Computed values

ε-CoSi, (001) facet, 6.6 Å thick layer by DFT (PBE) -> electron work function 4.56 eV; vs measured: CoSi (P213): work function 4.87 eV (polycrystal)
FeNiB2 (Pmn21), (010) surface, 15.6 Å film by DFT (PBE) (remark: doubtful) -> electron work function 4.45 eV
ScMnNi2P2 (Pmc2_1), (010) facet, 13.7 Å thick layer by DFT (PBEsol) -> electron work function 3.15 eV
Pd, (111) facet, 6.7 Å thick layer by RPBE -> electron work function 4.87 eV; vs measured: work function 5.67 eV ((111) face, from a review of measurements)
3R-NbS2, atomically thin sheet, 2 ML by DFT-LDA -> electron work function 6.33 eV
CuZn (R-3m), (10-10) facet, 4.5 Å thick layer by WC -> electron work function 4.27 eV
Ni3In2Bi2 (C2/m), (001) facet, 10.2 Å thick layer by DFT (PBEsol) -> electron work function 3.97 eV
WGeSi (I4mm), (110) facet, 11.5 Å thick layer by rev-vdW-DF2 -> electron work function 4.58 eV